DFT results

Within HSE06@PBE, Al8Te3Se3S2 in Pm is found to have a computed bandgap of 1.57 eV.
Within HSEsol, barium aluminum tantalate (Ba2AlTaO6) in P4/mmm is found to have a computed bandgap of 2.14 eV.
Within optB88-vdW, beta-hafnium nitride chloride (remark: without LO-TO splitting) is found to have a highest phonon wavenumber at q = 0 (without LO–TO splitting) of 618 1/cm. Experiment gives HfNCl (R-3m) a highest zone-centre phonon of 633 cm⁻¹ (Raman spectroscopy).
A two-dimensional structure of manganese(II) bromide (MnBr2) (ε_biax = +1.5% in plane) was studied in GGA-PBEsol (remark: without LO-TO splitting), where its highest phonon wavenumber at q = 0 (without LO–TO splitting) equals 231 1/cm.
WHfO5 in Pmc21 was studied in PBE+U, where its conduction-band effective mass equals 2.62 m₀.
Within GGA-PBE, AlY2LaO6 in Cm (remark: doubtful) is found to have a conduction-band effective mass of 1.53 m₀.
Within GW (G0W0@PBE), tetragonal lead titanate (biaxial ε_∥ = +0.75%, (100) plane) is found to have a computed minimum vertical band gap of 3.914 eV.
Within PBEsol+SOC, a two-dimensional structure of GaInS2 (remark: doubtful) is found to have a CBM depth below vacuum of 4.48 eV.
Zn4CuMn3 in Im-3m was studied in SevenNet-0 (machine-learned potential), where its compression modulus equals 74 GPa.
Within r²SCAN, chromium niobate (CrNbO4) in Cmmm is found to have an electronic DOS in a window of about ±0.2 eV centered on the Fermi energy of 0.049 states/eV per atom, a spin polarization near E_F of 98.55 % and a largest single-site spin moment (m_max) of 2.791 μ_B.
GaAl2P3 in P3m1 (on the lattice of GaAl2As3) was studied in HSE06@PBE, where its computed minimum vertical band gap equals 2.244 eV.
Within PET-OMat-S (machine-learned potential), GaB2Al3Sb6 in P31m is found to have an elastic modulus C44 of 29.04 GPa, a VRH Poisson's ratio of 0.255, an empirical Vickers hardness estimate of 4.948 GPa, a longitudinal sound speed in the polycrystalline material of 4.554 km s⁻¹, a polycrystalline transverse sound velocity of 2.610 km s⁻¹ and a Debye temperature (elastic) of 291.5 K.
L12 Ni3Fe (biaxial ε_∥ = -2%, (001) plane) was studied in GGA-PBEsol, where its net magnetic moment μ equals 1.16 μ_B/atom. Experimentally, unstrained Ni3Fe (Cu3Au type, Pm-3m) has a saturation moment per atom of 1.2 μB (ordered, approximate).
Within LDA, In8NAs4Sb3 in P3m1 is found to have a volume per atom of 28.2 Å^3/atom.
Within GGA-PBEsol, TaSi3Ge4 in P-43m is found to have an E_f of 0.43 eV atom⁻¹.
scandium niobate (ScNbO4) in P-4m2 was studied in GGA-PBE (remark: doubtful), where its conduction-band effective mass equals 0.63 m₀.
Within AM05, Pb9Si7 in Cm is found to have an electronic DOS in a window of about ±0.4 eV centered on the Fermi energy of 0.218 states/eV per atom.
Within HSE, ZrHf2SiO8 in I-4m2 is found to have a computed bandgap of 5.94 eV.
FePt in Pm-3m (pressure: 7.5 GPa) was studied in LDA, where its electronic DOS in a window of about ±0.2 eV centered on the Fermi energy equals 1.494 states/eV per atom, its spin polarization near E_F equals -83.39 % and its largest single-site spin moment (m_max) equals 2.907 μ_B. As measured, FePt (chemically ordered) at ambient pressure has an ordered moment of 2.8 μB (for Fe, neutron diffraction).
Zn3Ca2O5 in R3m was studied in GGA-PBEsol, where its E_f equals -1.95 eV atom⁻¹.
Within LDA+U, zinc metastannate (ZnSnO3) in R32 is found to have a directionally averaged hole effective mass (harmonic mean) of 1.734 m₀, a shear modulus (VRH average) of 63.16 GPa, a Hill-averaged Young's modulus of 170.3 GPa, an elastic modulus C11 of 299.8 GPa and an elastic modulus C12 of 167.6 GPa.
antifluorite potassium selenide (biaxial ε_∥ = -1.5%, (001) plane) was studied in GGA-PBEsol, where its volumetric mass density equals 2.407 g/cm3, its mean nearest-neighbor separation equals 3.278 Å, its d_min(Se–first shell) equals 3.278 Å, its distance from Se to its farthest first-shell neighbor equals 3.278 Å and its lattice strain Δd/d_0 of the (001) planes equals 1.081 %. In the lab, unstrained K2Se (cubic, Fm-3m) shows a density of 2.29 g/cm³ (298 K).
LaTeCl in P4/nmm (-2.4% uniaxial strain along [110]) was studied in AM05, where its conduction-band effective mass equals 0.39 m₀.
A two-dimensional structure of GeSb2Se2Te2 was studied in r²SCAN (remark: doubtful: the k-points may have missed a band edge, or a crossing of bands), where its CBM depth below vacuum equals 3.92 eV.